tantalum phosphide (TaP) (I41md, tetragonal), substitutional Mn impurity at the Ta site, 5.56% Mn substitution; r²SCAN; lattice constant a: 3.319 Å; lattice constant c: 11.41 Å; mean distance from the doped site to its 6 nearest neighbours: 2.524 Å; change in volume per atom: -0.225 %
VMoNb2S8 (Pmm2, orthorhombic); r2SCAN+D3(BJ); lattice constant a: 3.267 Å; lattice constant b: 12.14 Å; lattice constant c: 5.649 Å
Li2KRbSe2 (P4mm, tetragonal), substitutional As impurity at the Se site (site 2 of 2), 1-in-8 replacement; r²SCAN; lattice constant a: 4.591 Å; lattice constant c: 7.378 Å; mean distance from the doped site to its 4 nearest neighbours: 2.671 Å; change in volume per atom: 1.312 %
AuHfN (R-3m, rhombohedral), substitutional Cu impurity at the Au site, 1-in-8 replacement; r²SCAN; lattice constant a: 3.539 Å; lattice constant c: 26.80 Å; mean distance from the doped site to its 15 nearest neighbours: 3.236 Å; change in volume per atom: -1.030 %
Pd4MgCa2Sb3 (P-4m2, tetragonal); r²SCAN; lattice constant a: 4.453 Å; lattice constant c: 11.01 Å
NpOSe (P4/nmm); GGA-PBEsol; lattice constant a: 3.817 Å; lattice constant c: 6.881 Å; density: 11.00 g/cm³; mean distance to the nearest neighbour: 2.522 Å; shortest distance between two atoms: 2.283 Å; vs measured: a = 3.873, c = 6.924 Å (100 K, diffraction)
Co3ZrSc2 (P4/mmm, tetragonal); r²SCAN; lattice constant a: 3.168 Å; lattice constant c: 9.502 Å; density: 6.234 g/cm³; mean distance to the nearest neighbour: 2.722 Å; shortest distance between two atoms: 2.718 Å
Y2IrPd3Ga4 (P-4m2), Pt substituting for Ir, 1 in 4; r²SCAN; lattice constant a: 4.162 Å; lattice constant c: 10.49 Å; mean distance from the doped site to its 4 nearest neighbours: 2.518 Å; change in volume per atom: 0.114 %
Sn4AgCo2 (C2/m, monoclinic); r²SCAN (remark: doubtful: the k-mesh, or the interpolation on it, may be too coarse); lattice constant a: 7.256 Å; lattice constant b: 4.164 Å
1T-TiSe2 (P-3m1), As substituting for Ti, 1 in 9; r2SCAN+rVV10; lattice constant a: 3.581 Å; lattice constant c: 5.981 Å; mean distance from the doped site to its 6 nearest neighbours: 2.606 Å; change in volume per atom: 0.459 %
tin monosulfide (SnS) (Cmc21, orthorhombic); r2SCAN+rVV10; lattice constant a: 3.978 Å; lattice constant b: 11.47 Å; lattice constant c: 4.327 Å; density: 5.072 g/cm³; mean distance to the nearest neighbour: 2.607 Å; mean spacing of the layers: 5.736 Å; vs measured: SnS (orthorhombic, Pnma): density = 5.08 g/cm³
Al3GaW3Ge2 (C2, monoclinic), substitutional Cd impurity at the Al site (next to 3 Ga, 2 Ge and 5 W), 1-in-9 replacement; r²SCAN; lattice constant a: 4.860 Å; lattice constant b: 8.413 Å; lattice constant c: 6.697 Å; mean distance from the doped site to its 10 nearest neighbours: 2.798 Å; change in volume per atom: 1.680 %
fergusonite yttrium niobate, substitutional Ni impurity at the Nb site, 1-in-4 replacement; r²SCAN; lattice constant a: 6.864 Å; lattice constant b: 10.89 Å; lattice constant c: 4.991 Å; mean distance from the doped site to its 4 nearest neighbours: 1.823 Å; change in volume per atom: -2.655 %
FeTlS2 (C2/m, monoclinic); r²SCAN (remark: not the ground state; doubtful); lattice constant a: 11.61 Å; lattice constant b: 5.059 Å; lattice constant c: 6.780 Å; density: 6.092 g/cm³; mean distance to the nearest neighbour: 2.342 Å; β of the conventional cell: 117.3 °; vs measured: a = 11.636, b = 5.304, c = 6.799 Å (X-ray diffraction, on the paper's own axes); FeTlS2 (raguinite): density = 6.4 g/cm³ (measured specific gravity)
niobium trisulfide-I, substitutional Pb impurity at the Nb site (site 1 of 2), 1-in-8 replacement; r2SCAN+D3(BJ); lattice constant a: 5.011 Å; lattice constant b: 7.024 Å; lattice constant c: 9.096 Å; mean distance from the doped site to its 8 nearest neighbours: 2.849 Å; change in volume per atom: 4.153 %
Pb6SeTe5 (Pmmm, orthorhombic), substitutional Cl impurity at the Te site (site 3 of 3), 1-in-10 replacement; r²SCAN; lattice constant a: 4.595 Å; lattice constant b: 6.467 Å; lattice constant c: 13.66 Å; mean distance from the doped site to its 6 nearest neighbours: 3.308 Å; change in volume per atom: -0.495 %
GaInAg2Sr (Imm2, orthorhombic); r²SCAN; lattice constant a: 4.501 Å; lattice constant b: 4.590 Å; lattice constant c: 11.43 Å
BiY3Te2 (C2/m, monoclinic), substitutional La impurity at the Y site (site 2 of 2), 1-in-15 replacement; GGA-PBEsol; lattice constant a: 7.527 Å; lattice constant b: 13.03 Å; lattice constant c: 4.365 Å; mean distance from the doped site to its 6 nearest neighbours: 3.171 Å; change in volume per atom: 1.030 %
ordered PbS0.5Se0.5 (P4/nmm, tetragonal); r²SCAN; lattice constant a: 4.297 Å; lattice constant c: 12.17 Å
Ga3AgPt4Ca2 (P-4m2, tetragonal), substitutional Al impurity at the Ga site (5-fold site), 1-in-12 replacement; r²SCAN; lattice constant a: 4.114 Å; lattice constant c: 11.16 Å; mean distance from the doped site to its 5 nearest neighbours: 2.461 Å; change in volume per atom: -0.023 %
Ti3Mn8Ga (P3m1), Hf substituting for Ti (next to 12 Mn and 4 Ti), 1 in 9; r²SCAN; lattice constant a: 4.692 Å; lattice constant c: 7.745 Å; mean distance from the doped site to its 16 nearest neighbours: 2.823 Å; change in volume per atom: 0.973 %
Ga2Au2Ni (P3m1, trigonal); r²SCAN; lattice constant a: 4.252 Å; lattice constant c: 5.305 Å; density: 11.84 g/cm³; mean distance to the nearest neighbour: 2.475 Å; mean distance from Ni to its 8 nearest neighbours: 2.570 Å
In4ZnMgO8 (R3m, rhombohedral); HSE; lattice constant a: 6.338 Å; lattice constant c: 15.19 Å
Na2In2SiS6 (Cc); HSE; lattice constant a: 12.06 Å; lattice constant b: 7.951 Å; lattice constant c: 12.37 Å